First-principles data

Within rev-vdW-DF2, trigonal C4Ge2Ta3Zr3 in P3m1, No. 156 is found to have an electronic density of states near the Fermi level (within about 0.4 eV) of 0.558 states/eV per atom. tetragonal Al2MgS2Se2 in I4_1md, No. 109 ((001)-plane biaxial strain: +3.6%, cell clamped out of plane) was studied in LDA, where its calculated smallest direct gap equals 1.571 eV. Within PBEsol, hexagonal C2NbSi in P6_3mc, No. 186 (under 5 GPa) is found to have a calculated band gap Eg of 0.0 eV. Within PBE, trigonal CSi3 in P3m1, No. 156 is found to have a V/N of 15 Å³/atom. half-Heusler PdSnTi was studied in HSE06, where its calculated smallest direct gap equals 1.762 eV. Within Stillinger-Weber (force field), cubic CdS in F-43m, No. 216 (uniaxial [111] strain of +1.5%) is found to have a strain energy per atom of 1.922 meV atom⁻¹ and a stress along the uniaxial loading direction (positive for tension) of 1.651 GPa. GaAl3S6 in R3 was studied in PET-OMat-S (machine-learned potential), where its polycrystalline shear modulus in the Voigt-Reuss-Hill approximation equals 44.09 GPa, its Hill-averaged Young's modulus equals 114.1 GPa, its single-crystal elastic constant C11 equals 162.9 GPa, its single-crystal elastic constant C12 equals 66.07 GPa, its single-crystal elastic constant C13 equals 52.48 GPa and its single-crystal elastic constant C33 equals 162.5 GPa. Ba2HfMnO6 in P4/mmm (on the lattice of Ba2TiMnO6) was studied in PBE, where its largest single-site spin moment (m_max) equals 2.673 Bohr magnetons. trigonal Mn5Si6V5 in P31m, No. 157 (keeping the Nb5Mn5Si6 lattice) was studied in PBE, where its net magnetic moment μ equals 0.8 μB/atom. orthorhombic Ca2PbSn5 in Pmmm, No. 47 was studied in PBE (remark: doubtful: it includes the strain energy of another functional's geometry), where its ΔHf equals -0.3 eV per atom. When Na (Im-3m) is measured, the bulk modulus is 6.2 GPa (298 K). Within LDA, cubic Na in Im-3m, No. 229 is found to have a bulk modulus K of 10 GPa. Experimentally, Se2Zr (P-3m1) has a band gap of 1.12 eV (single crystal, optical absorption). Within mBJ, monoclinic Se2Zr in P2_1/c, No. 14 is found to have a calculated band gap Eg of 0.6 eV. rock-salt NSc in Fm-3m, No. 225 was studied in LDA (VWN), where its electronic density of states near the Fermi level (within about 0.2 eV) equals 0.032 states/eV per atom. Within PBEsol, ReMn5Pt2 in Amm2 is found to have a longest Pt bond length in the first coordination shell of 2.693 Å. When InSe (phase not stated) is measured, the density is 5560 kg/m³, or 5.56 g/cm³. Within PBEsol, InSe in Pnnm is found to have a ρ of 6.307 g/cm3, an average nearest-neighbor distance of 2.644 Å, an a of 4.471 Å, a unit cell dimension b of 11.05 Å, a unit cell dimension c of 4.130 Å and an average distance from the Se site to its 3 nearest neighbors of 2.690 Å. Within PBE, TaWMoN3 in P3m1 is found to have an electronic density of states near the Fermi level (within about 0.2 eV) of 0.500 states/eV per atom.